DFT-PBEsol gives LaYMnRh2 in Pmmn a DOS near EF (about ±0.4 eV) of 0.834 states/eV per atom, a spin polarization P close to the Fermi level of -24.52 %, a maximum local spin moment of 3.388 Bohr magnetons and an E − E(Pmmm ordering) of -5.455 meV atom⁻¹.

DFT (r2SCAN) gives Zr2CrMnCo2 in Cmcm (-3% biaxial strain in the (100) plane) (remark: doubtful: it relaxed to a cell whose proportions differ from the given one's by over 8%) a DOS near EF (about ±0.4 eV) of 0.851 states/eV per atom, a spin polarization P close to the Fermi level of -9.20 %, a maximum local spin moment of 2.828 Bohr magnetons, a strain energy of 20.17 meV atom⁻¹ and a mean in-plane stress σ∥ (positive = tensile) of -5.790 GPa.

DFT (r2SCAN) predicts that ScMn6Al2Ge4 in P-6m2 (no spin) has a DOS near EF (about ±0.4 eV) of 1.151 states/eV per atom.

When FeCr2S4 (Fd-3m) is measured, the ordered moment is 4.2 μB (for Fe, at 4.2 K, by neutron diffraction, on a powder). DFT-PBEsol predicts that FeCr2S4 in Fd-3m (+1% uniaxial strain along [001]) has a DOS near EF (about ±0.4 eV) of 0.518 states/eV per atom, a spin polarization P close to the Fermi level of 78.96 %, a maximum local spin moment of 2.821 Bohr magnetons, a strain energy of 0.495 meV atom⁻¹ and a stress along the uniaxial loading direction (positive for tension) of 1.025 GPa.

BLYP predicts that TaRuCu3Pt in Cc has a DOS near EF (about ±0.4 eV) of 0.712 states/eV per atom.

DFT-PBEsol predicts that Pt3Ni2Al in Cmmm has a DOS near EF (about ±0.4 eV) of 1.134 states/eV per atom, a spin polarization P close to the Fermi level of -30.03 %, a polycrystalline shear modulus in the Voigt-Reuss-Hill approximation of 89.89 GPa, a Young's modulus (Voigt–Reuss–Hill average) of 239.2 GPa, a maximum local spin moment of 0.602 Bohr magnetons and a Hill-averaged Poisson ratio of 0.331.

vdW-DF-cx predicts that RhCo2Ni8 in C2/m (-2.4% biaxial strain in the (010) plane) has a DOS near EF (about ±0.4 eV) of 1.343 states/eV per atom, a spin polarization P close to the Fermi level of -50.64 % and a maximum local spin moment of 1.649 Bohr magnetons.

TM gives Pd3Cd7 in Im-3m (remark: doubtful) a DOS near EF (about ±0.4 eV) of 0.402 states/eV per atom.

LAK gives La3YSc2O6 in C2/m (+1% uniaxial strain along [001]) a DOS near EF (about ±0.4 eV) of 0.323 states/eV per atom.

DFT-PBEsol predicts that lacunar spinel Ti4GaS8 has a DOS near EF (about ±0.4 eV) of 0.609 states/eV per atom, a polycrystalline shear modulus in the Voigt-Reuss-Hill approximation of 31.44 GPa, a Young's modulus (Voigt–Reuss–Hill average) of 82.11 GPa, an elastic stiffness constant C11 of 112.3 GPa, an elastic stiffness constant C12 of 49.46 GPa and an elastic stiffness constant C44 of 31.44 GPa.

DFT-PBEsol gives WCr2PtC in P4/mmm (-0.5% biaxial strain in the (001) plane) a DOS near EF (about ±0.4 eV) of 0.923 states/eV per atom, a maximum local spin moment of 0.594 Bohr magnetons, a strain energy of 1.167 meV atom⁻¹ and a mean in-plane stress σ∥ (positive = tensile) of -3.240 GPa.

DFT (LDA) predicts that Ni2Se3S in C2/m (+1.5% biaxial strain in the (010) plane) has a DOS near EF (about ±0.4 eV) of 0.496 states/eV per atom.

r²SCAN+D3(BJ) predicts that Te3As4 in R-3m (+3% uniaxial strain along [0001], other dimensions held) (remark: doubtful: the k-mesh, or the interpolation on it, may be too coarse) has a DOS near EF (about ±0.4 eV) of 0.184 states/eV per atom.

DFT (LDA) gives La2Cu2O5 in P42/m a DOS near EF (about ±0.4 eV) of 0.377 states/eV per atom.

DFT (r2SCAN) predicts that SrMg2Ir4Si4 in I-42m (-1% uniaxial strain along [100]) has a DOS near EF (about ±0.4 eV) of 0.369 states/eV per atom, a strain energy of 1.036 meV atom⁻¹ and a stress along the uniaxial loading direction (positive for tension) of -1.831 GPa.

hybrid DFT (HSE06) gives Co5Al7 in Amm2 (+4.5% shear strain between [100] and [010]) (remark: doubtful: the cells may be in different spin or electronic states, so their differences needn't come from the stated change) a DOS near EF (about ±0.4 eV) of 0.282 states/eV per atom, a spin polarization P close to the Fermi level of -19.08 % and a maximum local spin moment of 1.570 Bohr magnetons.